First-principles data

Task: estimate the PET-OMat-S+D3(BJ) (machine-learned potential) result for monoclinic Bi3AsS3Te3 (space group Pm) (at the lattice parameters of Bi3SbS3Te3).
Answer: frequency of the lowest Γ-point optical mode (negative values denote imaginary frequencies) -109.5 1/cm

Task: estimate the evGW0@PBEsol result for triclinic HgAgLiSiSe3Te (space group P1).
Answer: theoretical E_g 1.3 eV

Task: estimate the AM05 result for L12 Mn3Ge (remark: doubtful: it includes the strain energy of another functional's geometry).
Answer: formation energy 0.1 eV/atom

Q: What does r²SCAN give for ScCuSe2 (space group P-3m1)?
A: The frequency of the lowest Γ-point optical mode (negative values denote imaginary frequencies) is 48.22 1/cm.

Q: What does MACE-MPA-0 (machine-learned potential) give for rhombohedral Ba2FeAg intermetallic (space group R3m)?
A: The mean atomic volume is 40 A^3/atom.

Task: estimate the r²SCAN result for BaZnO2 (space group P3121) (-3% uniaxial strain along [1-100], other dimensions held) (remark: without LO-TO splitting).
Answer: highest phonon wavenumber at q = 0 (without LO–TO splitting) 661 1/cm

Task: estimate the GFN1-xTB (tight binding) result for rhombohedral Al2In2PAs3 (space group R3m) (remark: without LO-TO splitting).
Answer: highest phonon wavenumber at q = 0 (without LO–TO splitting) 363 1/cm

Q: What does r²SCAN+rVV10 give for Fe3Ge (space group Fm-3m) (+1% biaxial strain in the (110) plane)?
A: The DOS near E_F (about ±0.2 eV) is 0.803 states/eV per atom, the average Fermi velocity is 3.465 10⁵ m/s, the electron spin polarization in an energy window around E_F is -52.76 % and the largest atomic spin magnetic moment is 2.668 μ_B.
Experimentally, unstrained Fe3Ge (Pm-3m) has an ordered moment of 2.2 μB (for Fe, by magnetisation measurements).

Task: estimate the optB88-vdW result for monoclinic SnTiSSe3 (space group Cm).
Answer: mean atomic volume 24 A^3/atom

Q: What does PBEsol give for rhombohedral ordered In1.5Al0.5Se3 (space group R3) (+0.75% isotropic strain within the (0001) plane)?
A: The DOS near E_F (about ±0.2 eV) is 0.122 states/eV per atom, the E(ε) − E(0) is 1.084 meV/atom and the avg. in-plane stress (+ = tension) is 0.952 GPa.

Q: What does r²SCANh give for rhombohedral MgHfN2 (magnesium hafnium nitride) (space group R-3m)?
A: The theoretical minimum direct band gap is 3.488 eV.

Task: estimate the PBEsol result for orthorhombic KAuS (potassium gold sulfide) (space group Cmcm).
Answer: mean atomic volume 27 A^3/atom
As measured, it has a volume of 26.89 Å³/atom (diffraction).